When Ti3NbCN3 (space group P4mm) is calculated with r²SCAN+SOC, the density of states N(E) averaged over approximately EF ± 0.2 eV is 0.388 states/eV per atom.
When L12 AuPd3 is calculated with DFT (PBEsol), the density of states N(E) averaged over approximately EF ± 0.2 eV is 1.255 states/eV per atom, the mean carrier speed at the Fermi energy is 2.962 10⁵ m/s, the G_Hill is 54.94 GPa, the aggregate Young's modulus Y (VRH) is 150.9 GPa, the C11 is 237.5 GPa and the C12 is 178.2 GPa.
When Ga3Ta (space group I4/mmm, #139) (on the lattice of TaAl3) is calculated with WC, the density of states N(E) averaged over approximately EF ± 0.2 eV is 0.216 states/eV per atom.
When Ba2CaN2 (space group I4/mmm, #139) is calculated with DFT (PBEsol) (remark: doubtful), the density of states N(E) averaged over approximately EF ± 0.2 eV is 0.720 states/eV per atom.
We ran r2SCAN meta-GGA on AlCu2Ni (space group F-43m, #216) and found that its density of states N(E) averaged over approximately EF ± 0.2 eV is 0.382 states/eV per atom, its mean carrier speed at the Fermi energy is 8.480 10⁵ m/s, its G_Hill is 45.59 GPa, its aggregate Young's modulus Y (VRH) is 125.5 GPa, its C11 is 175.8 GPa and its C12 is 164.8 GPa.
We ran DFT (PBEsol) on NaTl-type AlLi and found that its density of states N(E) averaged over approximately EF ± 0.2 eV is 0.180 states/eV per atom, its mean carrier speed at the Fermi energy is 5.512 10⁵ m/s, its polarization-averaged intraband plasma energy is 3.056 eV and its direction-averaged ρλ is 30.49 10⁻¹⁶ Ω m².
We ran DFT (PBEsol) on purple plague (Al2Au) and found that its density of states N(E) averaged over approximately EF ± 0.2 eV is 0.300 states/eV per atom, its mean carrier speed at the Fermi energy is 11.03 10⁵ m/s, its G_Hill is 41.40 GPa, its aggregate Young's modulus Y (VRH) is 110.9 GPa, its C11 is 153.4 GPa and its C12 is 95.66 GPa.
We ran r2SCAN meta-GGA on hcp Zn (remark: doubtful: the average over energy may be far from the value at the Fermi level itself, and can even change the other way) and found that its density of states N(E) averaged over approximately EF ± 0.2 eV is 0.189 states/eV per atom.
When PdSe (space group P6_3/mmc, #194) is calculated with DFT (PBE), the density of states N(E) averaged over approximately EF ± 0.2 eV is 0.515 states/eV per atom and the mean carrier speed at the Fermi energy is 5.100 10⁵ m/s.
When CMoOTa (space group P3m1, #156) is calculated with DFT (PBEsol), the density of states N(E) averaged over approximately EF ± 0.2 eV is 0.517 states/eV per atom, the mean carrier speed at the Fermi energy is 3.824 10⁵ m/s, the G_Hill is 102.2 GPa, the aggregate Young's modulus Y (VRH) is 272.4 GPa, the C11 is 442.3 GPa and the C12 is 244.5 GPa.
We ran LDA (VWN) on MoP (space group P-6m2) and found that its density of states N(E) averaged over approximately EF ± 0.2 eV is 0.386 states/eV per atom, its mean carrier speed at the Fermi energy is 6.272 10⁵ m/s, its polarization-averaged intraband plasma energy is 5.575 eV, its free-carrier plasma energy in the ab plane is 5.275 eV, its Drude plasma energy ħω_p along the c axis is 6.130 eV and its direction-averaged ρλ is 10.89 10⁻¹⁶ Ω m².
Measurements on CuZn (Pm-3m) find a shear modulus of 36.9 GPa (298 K, Hill average of single-crystal elastic constants, ultrasonic), a C11 of 129.1 GPa (single crystal) and a C12 of 109.6 GPa (0 K, ultrasonic pulse-echo down to 4.2 K). Measurements on CuZn (bcc) find a Young's modulus of 98.067 GPa (polycrystal). We ran DFT (PBEsol) on beta-brass (CuZn) and found that its density of states N(E) averaged over approximately EF ± 0.2 eV is 0.244 states/eV per atom, its mean carrier speed at the Fermi energy is 13.49 10⁵ m/s, its G_Hill is 38.08 GPa, its aggregate Young's modulus Y (VRH) is 104.8 GPa, its C11 is 148.1 GPa and its C12 is 136.2 GPa.